DFT results

HSE06 run on IrPrSi (P4/nmm) finished: density of states within about 0.2 eV of the Fermi level = 0.417 states/eV per atom, spin polarisation near the Fermi level = 73.75 %, largest spin moment on one atom = 2.043 μB
CAM-B3LYP run on GaN (R3m), at 7.5 GPa finished: volume = 11.0 Å³ per atom [expt.: GaN (P63mc) at ambient pressure: volume 11.52 Å³/atom (diffraction)]
PBEsol run on MgRb2Se4Si (I-42m) (remark: doubtful) finished: hole mass (harmonic mean over directions) = 1.380 m_e
PET-OMat-S (machine-learned potential) run on GeMo2Si (Cmmm) (remark: without LO-TO splitting) finished: top optical phonon = 385 cm⁻¹